First-principles data

| formula | symmetry | case | functional | remark | result | observed |
|---|---|---|---|---|---|---|
| Li4Cl3Br | R-3m | (11-20) slab, 9.3 Å thick layer | HSE06 | - | conduction band minimum below the vacuum level 1.51 eV | - |
| W5Mo3 | C2/m | Re at the Mo position (next to 4 Mo and 4 W), x_Re = 11.1% | PBEsol | - | a 5.448 Å; lattice constant b 17.76 Å; lattice constant c 2.729 Å; doped-site bond distance d_avg, averaged over the 8 nearest neighbours 2.721 Å; relative variation of the volume per atom -0.195 % | - |
| 2H-tungsten disulfide | P63/mmc | free-standing 2D crystal, 2L | HSE06@PBE | - | conduction band minimum below the vacuum level 3.59 eV | WS2 (R3m): electron affinity 3.62 eV (film, 1 layer, inverse photoemission with UPS) |
| chalcopyrite MgSiN2 | I-42d | - | PBE | - | a 4.623 Å; lattice constant c 8.078 Å; mass density 3.093 g/cm^3; mean nearest-neighbour (NN) spacing 1.849 Å; minimum interatomic distance 1.763 Å | MgSiN2 (Pna21): density 3140 kg/m³ (ceramic, 300 K) |
| PbSnTe2 | P4/mmm | (110) slab, 9.6 Å thick layer | HSE06 | - | IP 4.42 eV | - |
| SbPO4 | P21/m | sheet, 1 layer | PBE+D3(BJ) | - | IP 6.70 eV | - |
| PdNiGeSi | P21/m | (010) slab, 5.2 Å thick layer | PBE | - | density of states N(E) averaged over approximately E_F ± 0.2 eV 0.414 states/eV per atom | - |
| Si2GeO6 | C222 | - | SevenNet-l3i5 (machine-learned potential) | - | V/N 14.9 Å³/atom | - |
| orthorhombic antimony selenide | Pnma | Si at the Sb position (5-fold site), x_Si = 6.25% | HSE06@PBE | - | theoretical energy gap between occupied and unoccupied states 0.519 eV; total magnetization of the cell 1 μB; highest spin magnetic moment among all atomic sites 0.180 μB | - |
| MnNi2 | I4/mmm | (110) slab, 3.7 Å thick layer | PBE | - | surface energy γ 1.89 J/m2 | - |
| In2Al4NP5 | P1 | neutral Al vacancy (site 3 of 4), 24-atom cell, from the pure elements | LDA | doubtful | ΔE_f 2.88 eV | - |
| HfTa2C3 | P-3m1 | (10-10) slab, 11.0 Å thick layer | PBEsol | - | mean nearest-neighbour (NN) spacing 2.114 Å; vertical distance between the film's topmost and bottommost nuclei 9.786 Å; minimum interatomic distance 1.993 Å | - |
| Mg4AlInB12 | Immm | - | PBEsol | - | average bond length from In to its 12 closest atoms 2.498 Å | - |
| monoclinic GaAlO3 | - | - | PBEsol | - | a 12.02 Å; lattice constant b 2.963 Å; lattice constant c 5.728 Å; conventional unit-cell parameter β 104.2 degrees | - |
| InGaSe2 | - | free-standing 2D crystal | r2SCAN+D4 | doubtful: the cell and its end members may not have kept one structure | ΔE_mix vs. isostructural 2D InSe and 2D GaSe 10.94 meV/atom | - |
| In2PAs | R3m | (11-20) slab, 8.6 Å thick layer | PBE | - | surface energy γ 0.49 J/m2 | - |
| Ni2Cl3Br | C2/m | free-standing 2D crystal, 1L nanosheet | LDA | - | energy of cleavage 0.16 J/m2 | - |
| Li2TaNbO6 | R3 | - | HSE06@PBE | - | theoretical energy band gap 6.06 eV | - |
| ZnPS3 | C2/m | sheet, 2 layers | HSE06@PBE | - | theoretical smallest valence-to-conduction band gap at the same k-point 3.526 eV | - |
| SnSSe | P3m1 | Sb substituting for Sn (next to 6 Se), 25% Sb | PBE+D3(BJ) | - | a 3.750 Å; lattice constant c 11.94 Å; doped-site bond distance d_avg, averaged over the 6 nearest neighbours 2.756 Å; relative variation of the volume per atom 0.530 % | - |
| willemite-II Si3N4 | I-43d | Se substituting for N, 1 in 16 | PBE | doubtful | total magnetization of the cell 0.125 μB; highest spin magnetic moment among all atomic sites 0.005 μB | - |
| orthorhombic nickel germanide | - | (100) slab, 8.0 Å thick layer | PBEsol | - | surface energy γ 2.02 J/m2 | - |
| InGa3TeSe3 | P3m1 | Bi substituting for Te, 1 in 4 | LDA | - | theoretical energy gap between occupied and unoccupied states 0.000 eV | - |
| SnGeSi3 | R3m | Sb substituting for Sn (site 2 of 2), 1 in 6 | revPBE | doubtful: it includes the strain energy of another functional's geometry | substitution energy 0.58 eV | - |
| In2Al2P3As | P1 | neutral As-site vacancy, biaxial ε_∥ = +0.5%, (001) plane in the ordered lattice's basis, cell size 32 atoms, μ_i at pure-element values | PBE | doubtful: it includes the strain energy of another functional's geometry | ΔE_f 3.07 eV | - |
| MgCdAl4O8 | F-43m | neutral Li interstitial, 28-atom supercell, elemental reference states | PBEsol | doubtful: it includes the strain energy of another functional's geometry | ΔE_f 2.59 eV | - |
| MoFeP | Pnma | (100) slab, 5.9 Å thick layer | PBE | doubtful | work function 4.77 eV | - |
| SnSi4C5 | Cm | - | HSEsol | - | theoretical largest spacing between adjacent energy levels near the Fermi level 1.766 eV; theoretical energy gap between occupied and unoccupied states 1.766 eV | - |
| nickel oxide | R-3m | - | PBEsol | - | highest spin magnetic moment among all atomic sites 1.261 μB | ordered moment 2 μB (rhombohedral, for Ni, neutron diffraction) |
| Zn3STe2 | Cm | (010) slab, 6.3 Å thick layer | PBEsol | - | theoretical smallest valence-to-conduction band gap at the same k-point 1.565 eV | - |
| silica | C2 | Ga at the Si position (site 2 of 3), 1 in every 8 substituted | PBE | - | theoretical largest spacing between adjacent energy levels near the Fermi level 5.181 eV; theoretical energy gap between occupied and unoccupied states 0.000 eV | undoped SiO2 (phase not stated): band gap 9.0 eV (300 K) |
| Na5AuO2S | P4/mmm | Zn at the Au position, 1 in every 4 substituted | PBE | - | a 4.595 Å; lattice constant c 8.570 Å; doped-site bond distance d_avg, averaged over the 2 nearest neighbours 1.841 Å; relative variation of the volume per atom -0.044 % | - |